First-principles data

KNb4O5F (space group P4/mmm) | DFT-r2SCAN | magnetic moment 0.0 μB/atom
Al2Ti7O15 (space group #12) | DFT-r2SCAN | V/N 10 A^3/atom; vs measured: volume = 10.13 Å³/atom (diffraction)
InGeTe3 (space group #148) | DFT-HSE06 | calculated direct gap Eg^dir 1.28 eV | bandgap calculated with spin–orbit coupling (SOC) 0.95 eV
Ti3Se (space group #82) | DFT-r2SCAN | magnetic moment 0.0 μB/atom
Fe5Ga2Si (space group #139) | PBEsol+DMFT at 600 K with a fixed double counting, paramagnetic | DMFT spectral gap in the paramagnetic state 0.0 eV | DFT+DMFT mass enhancement factor 4.00 | γ_DMFT per f.u. 132.4 mJ/(mol K²) | largest single-axis instantaneous local moment from dynamical mean-field theory 2.26 μB | DMFT local moment m_loc on long timescales 1.61 μB
Ca2MnF6 (space group #136) | the RPA on the spins' coupling (on r2SCAN+U's orbitals) (remark: too small to rank the orders) | E_AFM − EFM (RPA) 0.0 meV per magnetic atom
Ba2TeCl2 (space group #164) | DFT-HSE06 | calculated E_gap 3.7 eV
LaMn2P2 (space group #139) | DFT-r2SCAN | V/N 19 A^3/atom
TiVO3 (space group R3c) | DFT-r2SCAN | modulus of elasticity in shear 87 GPa | tensile modulus 231 GPa
C15 CaNi2 (space group #227) | DFT-r2SCAN (remark: the magnetic order is undecided) | maximum magnetic moment on an individual atom 0.25 μB | saturation magnetisation μ_0M_s 0.10 T | abs(P(EF)) 16 % | magnetic energy difference ΔE = E_other − EFM (lowest-energy other order) 3 meV per magnetic atom
BiMnO(AsO4) (space group #2) | r2SCAN+U | V/N 14 A^3/atom
Ta2NbOs (space group Fm-3m), (211) surface | DFT-r2SCAN | work function 4.0 eV
InP3O9 (space group #9) | r2SCAN+rVV10 | V/N 13 A^3/atom; vs measured: volume = 13.12 Å³/atom (diffraction)
V3WIr4 (space group #65) | DFT-r2SCAN (remark: the magnetic order is undecided) | magnetic moment 0.1 μB/atom
B-phase VO2 | r2SCAN+U | bulk modulus B0 178 GPa; vs measured: VO2 (C2/m): bulk modulus = 129.1 GPa (nanostructure, X-ray diffraction in a diamond anvil cell)
chalcopyrite MgSiP2 (space group I-42d) | DFT-HSE06 | calculated direct gap Eg^dir 2.00 eV; vs measured: band gap = 2.34 eV (chalcopyrite, UV-vis-NIR transmittance)